Calculated properties

- tetragonal CuMn3Pt4 (P4/mmm): hybrid DFT (HSE06) (remark: not the ground state; doubtful: it relaxed to a cell whose proportions differ from the given one's by over 8%) computed band gap 0.00 eV
- orthorhombic ordered Hf0.75Zr0.25O2 (Amm2), +3% isotropic strain within the (001) plane: HISS computed band gap 6.40 eV
- tetragonal Br5IMoTl2 (I4mm): PBEsol+DMFT computed band gap 0.00 eV
- monoclinic IrRhSi2 (P21/m), -1% isotropic strain within the (010) plane: optB88-vdW computed band gap 0.00 eV
- monoclinic Mg4O16Te3W (C2), -3% isotropic strain within the (001) plane: TASK computed band gap 3.83 eV
- tetragonal Hf9Ni11 (I4/m): HISS computed band gap 0.00 eV
- orthorhombic perovskite potassium niobium oxide, under +1.5% shear between [001] and [100]: hybrid DFT (HSE06) (remark: doubtful: the cells may differ in a second way, such as a distortion that only some of them made, so their differences needn't come from the stated change) computed band gap 3.64 eV
- CO2 (P42/mnm): M08-SO computed band gap 11.01 eV
- trigonal LaSnTe3 (P-31m): r²SCAN+rVV10 computed band gap 0.74 eV
- rhombohedral Al7AsP2Sb4 (R3m): GW (G0W0 from HSE06) computed band gap 1.39 eV
- cubic mercury oxide (F-43m): HSE06+D3(BJ) computed band gap 0.00 eV; vs experiment: HgO (Pnma): band gap = 2.19 eV (powder, photoconductivity)
- hexagonal calcium sulphide (P63/mmc): hybrid DFT (HSE06) computed band gap 3.88 eV; vs experiment: CaS (Fm-3m): band gap = 4.4 eV
- Sn3GeTe4 (Pmmm): hybrid DFT (HSE06) computed band gap 0.00 eV
- orthorhombic Ag3BGa2O12Zn6 (I222): HSEsol computed band gap 1.56 eV
- orthorhombic Cu2La2O5 (Pbam), -0.8% isotropic strain within the (100) plane: r²SCAN+SOC computed band gap 0.00 eV
- hexagonal O3PbRh (P63/mmc), in the unit cell of BaRhO3: DFT-LDA computed band gap 0.00 eV
- triclinic C14H4S12 (P-1), at p = 4 GPa: HISS computed band gap 1.94 eV
- rhombohedral In3Sc3Se8Sn (R-3m), at p = 1 GPa: hybrid DFT (HSE06) computed band gap 0.00 eV
- orthorhombic HfNiTi (Pnma): hybrid DFT (HSE06) computed band gap 0.00 eV
- orthorhombic AgFeSe4Sn (Imma), +2% isotropic strain within the (001) plane: DFT (PBEsol) computed band gap 0.00 eV
- monoclinic ordered WS1.5Se0.5 (Cm), +2.4% isotropic strain within the (100) plane: HSE06@PBE computed band gap 1.07 eV
- rhombohedral magnesium germanium nitride (R-3m): DFT-LDA computed band gap 2.44 eV; vs experiment: MgGeN2 (Pna21): band gap = 4.28 eV (film, optical transmittance)
- trigonal As6BiK3Se12 (P-3): hybrid DFT (HSE06) computed band gap 2.15 eV
- AuCu3-type GdSn3: hybrid DFT (HSE06) (remark: not the ground state) computed band gap 0.00 eV